r2SCAN run on CGe4Si4Sn (space group R3m) finished: density of states within about 0.2 eV of the Fermi level = 0.087 states/eV per atom
PBE run on Se4VW (space group Cmmm), on the lattice of NbWSe4 finished: density of states within about 0.2 eV of the Fermi level = 0.845 states/eV per atom, spin polarisation near the Fermi level = 12.16 %, largest spin moment on one atom = 0.797 μB
PBEsol run on HfP2Sr (space group R-3m), at 0.5 GPa finished: density of states within about 0.2 eV of the Fermi level = 0.155 states/eV per atom, mean Fermi velocity = 5.993 10⁵ m/s
PBEsol run on rock-salt aluminum phosphide (space group Fm-3m) finished: density of states within about 0.2 eV of the Fermi level = 0.331 states/eV per atom, mean Fermi velocity = 6.571 10⁵ m/s, energy relative to the wurtzite structure = 205.2 meV/atom
PBE run on LaScSi (space group I4/mmm), on the lattice of LaScGe finished: density of states within about 0.2 eV of the Fermi level = 1.313 states/eV per atom
PBEsol run on Mn2Au (space group I4/mmm) (remark: not the ground state) finished: density of states within about 0.2 eV of the Fermi level = 0.758 states/eV per atom, mean Fermi velocity = 3.388 10⁵ m/s, spin polarisation near the Fermi level = 23.64 %, largest spin moment on one atom = 3.218 μB [lab value: ordered moment 4 μB (tetragonal I4/mmm, for Mn, neutron powder diffraction)]
PBEsol run on GaGeSbTe4 (space group I-4m2), on the lattice of ScGeSbTe4 finished: density of states within about 0.2 eV of the Fermi level = 0.522 states/eV per atom
r2SCAN run on In2Sb2Se3Te3 (space group Imm2) (remark: doubtful) finished: density of states within about 0.2 eV of the Fermi level = 0.350 states/eV per atom